{"compound": "Zr3Mn2Fe", "space_group": "P4/mmm", "method": "DFT (r2SCAN)", "volume per atom [Å³ per atom]": 18.2}
{"compound": "Bi2Au5F21", "space_group": "P-1", "method": "DFT (r2SCAN)", "volume per atom [Å³ per atom]": 15.6, "measured": "Bi2Au5F21 (P41212): volume 15.46 Å³/atom (diffraction)"}
{"compound": "TiIrPdZn", "space_group": "I-4m2", "method": "DFT (r2SCAN)", "volume per atom [Å³ per atom]": 14.3}
{"compound": "Zr3Co2IrGa3", "space_group": "P-62m", "method": "DFT (r2SCAN)", "volume per atom [Å³ per atom]": 16.1}
{"compound": "Ni8In2As", "space_group": "P4/mmm", "method": "DFT (r2SCAN)", "volume per atom [Å³ per atom]": 12.7}
{"compound": "Sr5Ga2Sn5", "space_group": "C2/m", "method": "DFT (r2SCAN)", "volume per atom [Å³ per atom]": 32.3}
{"compound": "LiPu4O12", "space_group": "P-1", "method": "r2SCAN+U", "volume per atom [Å³ per atom]": 15.4}
{"compound": "Ca2Pt4Si3As", "space_group": "P-4m2", "method": "DFT (r2SCAN)", "volume per atom [Å³ per atom]": 17.9}
{"compound": "NaTlZn2Br6", "space_group": "C2/c", "method": "r2SCAN+rVV10", "volume per atom [Å³ per atom]": 31.6}
{"compound": "Rb2CdSiS4", "space_group": "Fddd", "method": "r2SCAN+rVV10", "volume per atom [Å³ per atom]": 29.2}
{"compound": "Ag4Au4In3", "space_group": "Immm", "method": "DFT (r2SCAN)", "volume per atom [Å³ per atom]": 18.9}
{"compound": "La2PtGa10", "space_group": "I4/mmm", "method": "DFT (r2SCAN)", "volume per atom [Å³ per atom]": 19.6}
{"compound": "PbGa4S7", "space_group": "Pc", "method": "DFT (r2SCAN)", "volume per atom [Å³ per atom]": 23.5}
{"compound": "YMg14Ga", "space_group": "P-6m2", "method": "DFT (r2SCAN)", "volume per atom [Å³ per atom]": 22.9}
{"compound": "SrLa14Y", "space_group": "P4/mmm", "method": "DFT (r2SCAN)", "volume per atom [Å³ per atom]": 39.0}
{"compound": "RbLiPb2I6", "space_group": "R3", "method": "r2SCAN+rVV10", "volume per atom [Å³ per atom]": 42.2}
{"compound": "PdGeF6", "space_group": "P-31c", "method": "DFT (r2SCAN)", "volume per atom [Å³ per atom]": 12.1}
{"compound": "CoNiRhIr", "space_group": "R3m", "method": "DFT (r2SCAN)", "volume per atom [Å³ per atom]": 12.6}
{"compound": "Y3Pd4Ge6", "space_group": "P21/m", "method": "DFT (r2SCAN)", "volume per atom [Å³ per atom]": 18.9}
{"compound": "NaAlVCl6", "space_group": "P-31c", "method": "r2SCAN+U", "volume per atom [Å³ per atom]": 22.8}
{"compound": "SrCoZnGe2", "space_group": "I-4m2", "method": "DFT (r2SCAN)", "volume per atom [Å³ per atom]": 18.9}
{"compound": "CeYTh2Se4", "space_group": "P2/m", "method": "r2SCAN+rVV10", "volume per atom [Å³ per atom]": 25.6}
{"compound": "KNiAu3(CN)6", "space_group": "P312", "method": "DFT (r2SCAN)", "volume per atom [Å³ per atom]": 18.1}
{"compound": "Ba3SrIr", "space_group": "Cc", "method": "r2SCAN+rVV10", "volume per atom [Å³ per atom]": 49.5}